Compound, Space group, System, Theory, Remark, Result, experiment
CuInTe₂(100) surface, Pmn2₁, 11.0 Å thin film, DFT-HSE06, -, calculated band-gap energy 1.27 eV, bulk CuInTe2 (I-42d): band gap 0.95 eV
AgBiF₂S, Cmcm, -, DFT-PBEsol, without LO-TO splitting, highest phonon wavenumber at q = 0 (without LO–TO splitting) 390 1/cm, -
Ba2Ga3Al, Fmmm, "K substituting for Ba (next to 4 Al and 8 Ga), 1 in 8", DFT-r2SCAN, -, unit-cell edge length a 8.830 Å; cell parameter along the b axis 10.43 Å; lattice parameter c 15.32 Å; average bond length at the dopant site (12 nearest neighbors) 3.673 Å; change in average atomic volume -0.250 %, -
AlN₇Sc₆, R3̄m, "Ge substituting for N (site 1 of 4), 4.76% Ge-doped", DFT-PBEsol, doubtful, net μ_spin per cell 0.199 μ_B; maximum spin magnetic moment on a single atom 0.051 μ_B, -
BaBi₄Cl₂O₆, I4/mmm, "S substituting for Cl, 1 of 4 replaced", rVV10, -, electronic density of states near the Fermi level (within about 0.4 eV) 0.347 states/eV per atom, -
Mo₂S₃Te, Cm, -, rev-vdW-DF2, -, V/N 19.8 Å3/atom, -
Cu₂₁GeSi₂, Immm, -, r²SCAN+rVV10, -, calculated band-gap energy 0.00 eV, -
AlBe₄Co, F4̄3m, "neutral Co vacancy, 48-site supercell", PBEsol+DMFT, -, largest screened d-shell local moment in the paramagnetic phase 0.095 μ_B; max. instantaneous d moment 1.299 μ_B, -
Cu2Al, I41/amd, "(001) surface, 11.1 Å film", DFT-PBEsol, doubtful, work function 4.52 eV, -
AlBa₂Zn₂(010) surface, C2/m, 4.9 Å thin film, DFT-r2SCAN, -, electronic density of states near the Fermi level (within about 0.2 eV) 0.764 states/eV per atom, -
Pd₅Se(100) surface, C2/m, 15.4 Å thin film, DFT (LDA), -, work function 5.28 eV, -
HfSSe₉Sn₄, -, "Cl substituting for Se (site 2 of 9) in a sheet, 1 of 18 replaced", DFT-HSE06, -, calculated maximum gap around the Fermi energy 0.902 eV; calculated energy of the lowest unoccupied state relative to the highest occupied state 0.000 eV, -
Bi₂CeLi₃, C2/m, -, DFT-HSE06, -, calculated band-gap energy 0.23 eV, -
Au₂CaMg(112̄0) surface, R3̄m, 9.3 Å thin film, r²SCAN+SOC, doubtful: it includes the strain energy of another functional's geometry, E_surf 0.91 J/m^2, -
AlNb₂Ta, P4/mmm, "Zr substituting for Ta, 1 of 8 replaced", DFT-r2SCAN, -, substitutional energy 0.40 eV, -
IrNi₂Zn₃Zr₃(101̄0) surface, P6̄2m, 6.1 Å thin film, DFT-HSE06, -, electronic density of states near the Fermi level (within about 0.2 eV) 0.736 states/eV per atom, -
AgBa₂Sb₄Zn₃, P4̄m2, -, DFT-HSE06, -, isotropic shear modulus μ (Hill approximation) 18.39 GPa; Young's modulus (Voigt–Reuss–Hill average) 49.01 GPa; C11 74.82 GPa; C12 42.13 GPa; C13 30.62 GPa; C33 82.24 GPa, -
CoCuNi₂(100) surface, I4/mmm, 7.0 Å thin film, DFT (LDA), -, E_surf 2.99 J/m^2, -
AgAuPt₂Sc₄, R3̄m, -, MACE-MPA-0 (machine-learned potential), without LO-TO splitting, highest phonon wavenumber at q = 0 (without LO–TO splitting) 191 1/cm, -
CuNbTe₂(001) surface, P2₁/m, 6.9 Å thin film, HISS, -, calculated band-gap energy 0.00 eV, -
HfS₈SnTiZr, P2/m, -, DFT (LDA), doubtful: it includes the strain energy of another functional's geometry, alloy formation enthalpy from the P2/m parent compounds HfZrSn₂S₈ and HfZrTi₂S₈ 8.081 meV per atom, -
BeAg2SnTe4, I-42m, "(100) surface, 12.1 Å film", DFT-HSE06, -, conduction band minimum below the vacuum level 4.24 eV, -
Ir2Zn2B, P4/mbm, "(100) surface, 11.3 Å film", DFT-r2SCAN, -, average nearest-neighbour interatomic distance 2.237 Å; separation of the film's two opposite outermost atomic planes 10.41 Å; separation of the closest pair of atoms 2.005 Å, -
AlAuLiSc(110) surface, F4̄3m, 9.0 Å thin film, DFT-r2SCAN, -, E_surf 1.35 J/m^2, -